First-principles data

HSE06 run on AgCu2PS4 (Pmn21) finished: formation energy = -0.37 eV per atom
r²SCAN+U+rVV10 run on Cu1 K1 O1 (I4/mmm, #139) finished: formation energy = -1.14 eV per atom
r²SCAN run on Mg1 Mo1 N2 (P63/mmc, #194) finished: formation energy = -1.08 eV per atom
r²SCAN run on C14 Laves phase DyMg2 (P63/mmc, #194) finished: formation energy = -0.10 eV per atom
r²SCAN run on Ba3 Ge1 O1 (Pnma, #62) finished: formation energy = -1.52 eV per atom
r²SCAN run on FeCrTeO6 (P-421m) finished: formation energy = -1.66 eV per atom
r²SCAN run on orthorhombic lanthanum orthoferrite finished: formation energy = -2.79 eV per atom [lab value: formation enthalpy = -1351 kJ/mol (compiled experimental thermochemistry)]
r²SCAN+rVV10 run on La5 Sb8 Th3 (R-3m, #166) finished: formation energy = -1.38 eV per atom